Simulation summary

Task: estimate the PBEsol result for the (001) surface of anatase-type zirconium(IV) oxide (thickness t = 5.3 Å).
Answer: E_vac − E_CBM 2.37 eV
In experiments on ZrO2 (phase not stated), the electron affinity is 2.5 eV.

Task: estimate the PBEsol result for a sheet of TiS2.
Answer: E_vac − E_CBM 6.12 eV

Q: What does HSE06@PBE give for the (001) surface of GeSiO₄ (P2₁) (thickness t = 14.1 Å)?
A: The E_vac − E_CBM is 4.68 eV.

Task: estimate the PBEsol result for a sheet of W2MoS6.
Answer: E_vac − E_CBM 3.97 eV

Q: What does HSE06@PBE give for a two-dimensional structure of HfPtS₄ (P2/m) (layer number N = 1)?
A: The E_vac − E_CBM is 4.92 eV.

Task: estimate the r2SCAN+D3(BJ) result for a two-dimensional structure of BiSb₅Te₉ (Cm) (layer number N = 1).
Answer: E_vac − E_CBM 4.19 eV

Task: estimate the PBE+D3(BJ) result for a two-dimensional structure of ZrV₂O₆H₂ (P3̄m1) (N = 2 layers).
Answer: E_vac − E_CBM 5.16 eV

Task: estimate the LDA result for a two-dimensional structure of SnGeSe₄.
Answer: E_vac − E_CBM 5.85 eV

Task: estimate the r2SCAN+rVV10 result for the (010) surface of YSc₂In₂N₅ (Imm2) (thickness t = 6.9 Å).
Answer: E_vac − E_CBM 2.84 eV

Task: estimate the rev-vdW-DF2 result for a two-dimensional structure of Sb₂Ge₃O₉ (P6₃/m) (N = 2 layers).
Answer: E_vac − E_CBM 2.56 eV

Task: estimate the LDA result for a two-dimensional structure of cadmium dichloride (R3̄m) (N = 4 layers).
Answer: E_vac − E_CBM 4.83 eV

Q: What does HSEsol give for the (001) surface of magnesium telluride (Fm3̄m) (thickness t = 17.9 Å)?
A: The E_vac − E_CBM is 4.25 eV.

Task: estimate the HSE06@PBE result for the (10-10) surface of wurtzite ZnO (P63mc) (11.4 Å film).
Answer: E_vac − E_CBM 4.67 eV
When the (10-10) surface of ZnO (P63mc) is measured, the electron affinity is 4.6 eV ((10-10) face).

Task: estimate the WC result for the (110) surface of zinc-blende SiGe (F4̄3m) (H-passivated thin film, t = 5.9 Å).
Answer: E_vac − E_CBM 2.96 eV

Task: estimate the PBE result for the (100) surface of PbCd₂S₃ (Imm2) (thickness t = 6.3 Å).
Answer: E_vac − E_CBM 3.48 eV

Task: estimate the PBE+D3 result for a sheet of hexagonal GaTe (P63/mmc) (3 layers).
Answer: E_vac − E_CBM 4.19 eV

Q: What does LDA give for the (010) surface of CsGaSe₃ (P2₁/c) (thickness t = 12.8 Å)?
A: The E_vac − E_CBM is 2.77 eV.

Task: estimate the HSE06@PBE result for the (112̄0) surface of Al₂PSb (R3m) (thickness t = 4.1 Å).
Answer: E_vac − E_CBM 3.38 eV

Task: estimate the HSE06@PBE result for a two-dimensional structure of Al₂SeS (R3m) (layer number N = 1) (remark: doubtful).
Answer: E_vac − E_CBM 3.69 eV

Q: What does PBE give for the (100) surface of tetragonal SrHfO3 (I4/mcm) (11.6 Å film)?
A: The E_vac − E_CBM is 2.17 eV.

Task: estimate the LDA result for the (0001) surface of ScInO₃ (R3̄) (thickness t = 19.1 Å).
Answer: E_vac − E_CBM 3.62 eV

Task: estimate the PBEsol result for a Fe dopant on a Cr site (FeCr) in a sheet of chromium silicon tritelluride (site fraction 1/6).
Answer: E_vac − E_CBM 4.79 eV

Task: estimate the RPBE+D3 result for the (101̄0) surface of wurtzite zinc telluride (thickness t = 3.8 Å).
Answer: E_vac − E_CBM 3.13 eV
Measurements on ZnTe (cubic, F-43m) find an electron affinity of 3.53 eV (298 K).

Q: What does PW91 give for the (010) surface of Ba₂LaNbO₆ (C2/m) (thickness t = 6.1 Å)?
A: The E_vac − E_CBM is 2.43 eV.